When a (210) slab of filled β-Mn-type Mo3Pt2N is calculated with r2SCAN meta-GGA, the work function φ is 4.42 eV.
When a (331) slab of W15IrB16 [C2] is calculated with r2SCAN meta-GGA, the surface energy γ is 2.42 J m⁻².
When caesium iodate (CsIO3) [R3m] is calculated with QSGW with the vertex, the vertex-corrected QSGW band gap is 6.03 eV and the smallest direct gap in vertex-corrected quasiparticle self-consistent GW is 6.03 eV. In the lab, CsIO3 (R3m) shows a band gap of 4.2 eV (powder).
When Pb7Ti12SnO32 [Cm] is calculated with HSE06+D3, the ΔH_f is -2.55 eV per atom.